Simulation summary

formula, symmetry, system, functional, remark, highest Γ-point phonon frequency [cm^-1], measured
antifluorite sodium oxide, -, -, DFT (LDA), without LO-TO splitting, 310, -
TiMoN, R3m, -, DFT-PBEsol, without LO-TO splitting, 601, -
L12 YPt3, Pm-3m, -, DFT-r2SCAN, without LO-TO splitting, 197, -
TlGaSe2, I4/mcm, on the lattice of TlInSe2, PET-OMAD-S (machine-learned potential), without LO-TO splitting, 243, -
In2GaP2As, I-4m2, -, PET-OMAD-S (machine-learned potential), without LO-TO splitting, 324, -
rutile-type silica, -, at a pressure of 16 GPa, DFT (LDA), without LO-TO splitting, 1006, "SiO2 (rutile (stishovite), P42/mnm) at ambient pressure: highest zone-centre phonon = 967 cm⁻¹ (Raman scattering)"
ordered Sc₀.₅In₀.₅N, R3m, -, vdW-DF-cx, without LO-TO splitting, 583, -
δ′-NbN, P63/mmc, "+2% biaxial strain in the (0001) plane, other dimensions held", DFT-PBEsol, without LO-TO splitting, 628, -
Heusler TiNi₂Sn, -, at a pressure of 8 GPa, PET-OMAD-S (machine-learned potential), without LO-TO splitting, 232, -
rutile-type osmium dioxide, -, at a pressure of 7.5 GPa, DFT-PBEsol, without LO-TO splitting, 779, "OsO2 (P42/mnm) at ambient pressure: highest zone-centre phonon = 725 cm⁻¹ (single crystal, 295 K, Raman)"
PbSb2O6, P-31m, -, DFT-PBEsol, without LO-TO splitting, 640, -
ZrW₃Al₂C₂, P3m1, -, PET-OMat-S (machine-learned potential), without LO-TO splitting, 632, -
NiSi2, Fm-3m, at 6 GPa, GFN1-xTB (tight binding), without LO-TO splitting, 234, -
rock-salt lithium iodide, -, uniaxial strain ε = -2% along [001], DFT-PBE, without LO-TO splitting, 154, "LiI (Fm-3m): highest zone-centre phonon = 144 cm⁻¹ (film, far-infrared transmission)"
ScGaAlN3, P3m1, -, DFT-PBEsol, without LO-TO splitting, 701, -
rock-salt scandium arsenide, -, at a pressure of 5 GPa, DFT-PBE, without LO-TO splitting, 259, -
B2 YAu, Pm-3m, -, DFT-PBEsol, without LO-TO splitting, 105, -
NaAs₃, R-3m, -, PET-MAD-S 1.6 (machine-learned potential), without LO-TO splitting, 368, -
WRuSi, F-43m, -, DFT-r2SCAN, without LO-TO splitting, 315, -
B20 CoSi, P213, -, DFT-PBE, without LO-TO splitting, 423, "highest zone-centre phonon = 420 cm⁻¹ (single crystal, infrared reflectivity)"
dicalcium plumbide, Fm-3m, -, DFT-PBEsol, without LO-TO splitting, 169, -
HfFeSi, Pnma, -, DFT-PBEsol, without LO-TO splitting, 431, -
alpha-lithium oxide, -, [001]–[110] shear strain: +2.25%, rigid-ion Morse (force field), without LO-TO splitting, 578, "unstrained Li2O (antifluorite, Fm-3m): highest zone-centre phonon = 520 cm⁻¹ (powder, Raman spectroscopy)"
defect chalcopyrite cadmium gallium telluride, -, -, DFT-PBEsol, without LO-TO splitting, 215, highest zone-centre phonon = 234 cm⁻¹ (Raman scattering)